Computed values

Au1 Bi1 Sn1 (I4mm, no. 107); PET-OMat-S (machine-learned potential) (remark: doubtful: it includes the strain energy of another functional's geometry); ΔH$_{f}$: 0.01 eV atom⁻¹
Au7 Co1 (Fm-3m, no. 225), constrained to the Ir$_{7}$Co lattice; PBEsol; bulk elastic modulus: 430 GPa
In4GaN5 (I-4), +1.2% biaxial strain in the (001) plane; HSE06; calculated direct band gap: 0.793 eV; elastic strain energy: 2.141 meV per atom; average in-plane stress (tensile positive): 1.941 GPa; vs measured: Ga0.2In0.8N (alloy, P63mc): band gap = 0.98 eV (film, 10 K, photoluminescence)
N3 Nb2 Ta1 (Immm, no. 71), under an applied pressure of 1.5 GPa; r2SCAN; maximum first-shell N–neighbour separation r$_{max}$: 2.279 angstrom; ΔV/V$_{0}$: -0.487 %
R-Nb$_{2}$O$_{5}$ (C2/m, no. 12), under biaxial strain of -2% in the (010) plane; MACE-MPA-0+D3(BJ) (machine-learned potential); elastic strain energy: 9.185 meV per atom; average in-plane stress (tensile positive): -5.274 GPa
Se5 Te1 W3 (Cm, no. 8); HSE06+D3(BJ) (remark: doubtful: it includes the strain energy of another functional's geometry); ΔH$_{f}$: -0.50 eV atom⁻¹
K1 La1 O6 Ti2 (Amm2, no. 38); HSEsol; calculated E$_{g}$: 3.27 eV
PbB2Te4 (I422); r2SCAN; ΔH$_{f}$: 0.08 eV atom⁻¹
Nb4Ga4BiSb3 (I4mm); PET-OMat-S (machine-learned potential) (remark: without LO-TO splitting); maximum zone-center phonon frequency (no LO-TO splitting): 219 cm^-1
Al3 Ga1 In3 N7 (R3m, no. 160); PET-OMAD-S+D3(BJ) (machine-learned potential); C$_{44}$: 57.11 GPa; VRH Poisson's ratio: 0.311; empirically estimated Vickers hardness: 10.93 GPa; v$_{L}$ (polycrystal): 6.834 km s⁻¹; transverse wave speed c$_{T}$ in a polycrystalline solid: 3.580 km s⁻¹; Debye temperature derived from elastic moduli: 514.2 K
Ca2ZnO3 (P-3m1); SevenNet-0+D3(BJ) (machine-learned potential); bulk elastic modulus: 126 GPa
Al3 Co1 Ni1 Ru1 (P-3m1, no. 164), P-3m1 ordered phase, 100% dissimilar pairs; r2SCAN; crystallographic density D$_{x}$: 6.855 g/cm³; avg. NN distance r$_{NN}$: 2.471 angstrom; unit-cell parameter a: 4.092 angstrom; unit cell dimension c: 10.01 angstrom
Ag2 Al4 Ni1 (R-3m, no. 166); PBEsol; C$_{33}$: 195.8 GPa; C$_{44}$: 34.21 GPa; VRH Poisson's ratio: 0.361; v$_{L}$ (polycrystal): 5.268 km s⁻¹; transverse wave speed c$_{T}$ in a polycrystalline solid: 2.455 km s⁻¹; Debye temperature derived from elastic moduli: 328.8 K
Hf4ZrRh (P4/mmm), -1% uniaxial strain along [001]; PBEsol; atomic volume: 19.9 Å^3/atom
C$_{6}$H$_{5}$NO$_{3}$ (P2$_{1}$/m, no. 11), under an applied pressure of 1 GPa; r2SCAN0; calculated direct band gap: 4.870 eV
Pt2Se3 (Cmcm); r2SCAN+rVV10; atomic volume: 23.4 Å^3/atom